Simulation summary

Nd3CBr5 (space group P-1)
functional: r²SCAN+rVV10
ΔE$_f$: -1.8 eV per atom

Sc$_2$Ir$_5$GaSi$_2$ (space group P4/mbm)
functional: r²SCAN
Sc 3d PDOS per atom integrated over occupied states: 1.8
occupied Sc 3d band center relative to the Fermi level: -3.08 eV
Ir 5d PDOS per atom integrated over occupied states: 8.1
occupied Ir 5d band center relative to the Fermi level: -3.46 eV
Ga 4s PDOS per atom integrated over occupied states: 1.2
occupied Ga 4s band center relative to the Fermi level: -7.69 eV

SnF3 (space group Fm-3m), 119Sn Mössbauer spectrum
functional: r²SCAN
site-averaged isomer shift δ$_{IS}$ (CaSnO$_3$ or SnO$_2$ reference): 2.20 mm/s

Gd2Zr2O7 (space group C2/m)
functional: r²SCAN
elastic shear modulus: 25.0 GPa
Young's modulus: 69.4 GPa
Poisson ratio: 0.39
crystal density: 5.48 g/cm^3
bulk modulus under hydrostatic loading: 87.9 GPa
Ranganathan–Ostoja-Starzewski anisotropy index: 9.5
experiment: Gd2Zr2O7 (Fd-3m): shear modulus = 92 GPa (ultrasonic pulse-echo), Young's modulus = 236 GPa (ultrasonic pulse-echo), Poisson's ratio = 0.274 (ultrasonic pulse-echo), bulk modulus = 154 GPa (powder, high-pressure X-ray diffraction)